DFT results

1. cubic antiperovskite Ca$_{3}$SnO, -3% uniaxial strain along [111]: HSE06 atomic volume 22 Å3/atom [experiment: unstrained Ca3SnO (Pm-3m): volume 22.59 Å³/atom (diffraction)]
2. Cs$_{2}$NiF$_{5}$ in P4/mmm, no. 123: HSE06 atomic volume 21 Å3/atom
3. Ta$_{3}$W$_{4}$Mo in Pmm2, no. 25: PBEsol atomic volume 17 Å3/atom
4. Ti3Mn in Immm, at 4.5 GPa: HSE06 atomic volume 15 Å3/atom
5. HPbSeCl in C2/m, no. 12, +1.5% biaxial strain in the (001) plane: r²SCAN+rVV10 atomic volume 24 Å3/atom
6. CuPN2 in I-42d, -0.8% biaxial strain in the (110) plane: LDA atomic volume 9 Å3/atom
7. Mn3GaN in P4/mmm: HSE12s (remark: not the ground state) atomic volume 15 Å3/atom [experiment: Mn3GaN (Pm-3m): volume 11.85 Å³/atom (diffraction)]
8. PbMg$_{4}$Se$_{5}$ in Imm2, no. 44: LDA atomic volume 28 Å3/atom
9. Zn$_{5}$STe$_{4}$ in I$\bar{4}$, no. 82: r²SCAN+rVV10 atomic volume 26 Å3/atom
10. KBiSe2 in R3m: LDA atomic volume 29 Å3/atom [experiment: KBiSe2 (R-3m): volume 30.22 Å³/atom (298 K, diffraction)]
11. TaAl$_{2}$ in Cmmm, no. 65: AM05 atomic volume 16 Å3/atom
12. CaAuZn$_{2}$Si in I4mm, no. 107, -3.6% uniaxial strain along [100]: HSE06 atomic volume 19 Å3/atom
13. Ta$_{2}$ZrV$_{2}$N$_{5}$ in P3m1, no. 156: r²SCAN atomic volume 10 Å3/atom
14. ZrWSi in P$\bar{6}$2m, no. 189: r²SCAN atomic volume 17 Å3/atom
15. RbVF$_{6}$ in R$\bar{3}$m, no. 166: HSE06 atomic volume 17 Å3/atom
16. AlBAs2 in P-4m2: PET-MAD-S 1.6 (machine-learned potential) atomic volume 18 Å3/atom
17. Ta$_{3}$CN$_{2}$ in Amm2, no. 38: vdW-DF2 atomic volume 12 Å3/atom
18. AlGa$_{3}$N$_{4}$ in Pmm2, no. 25: r²SCAN atomic volume 11 Å3/atom
19. MgBiS2I in C2/m: LDA atomic volume 25 Å3/atom
20. Ag$_{2}$Te in P6$_{3}$/mmc, no. 194: LDA atomic volume 23 Å3/atom [experiment: Ag2Te (P21/c): volume 22.58 Å³/atom (295 K, diffraction)]
21. NaHgSb in P4/nmm, no. 129: PBEsol atomic volume 27 Å3/atom
22. Bi$_{2}$ScAlO$_{6}$ in R3, no. 146, +0.75% biaxial strain in the (0001) plane: r²SCAN atomic volume 13 Å3/atom
23. V4SiSe8 in F-43m: PET-OMat-S (machine-learned potential) atomic volume 20 Å3/atom
24. K3ScCl6 in R-3: r²SCAN atomic volume 30 Å3/atom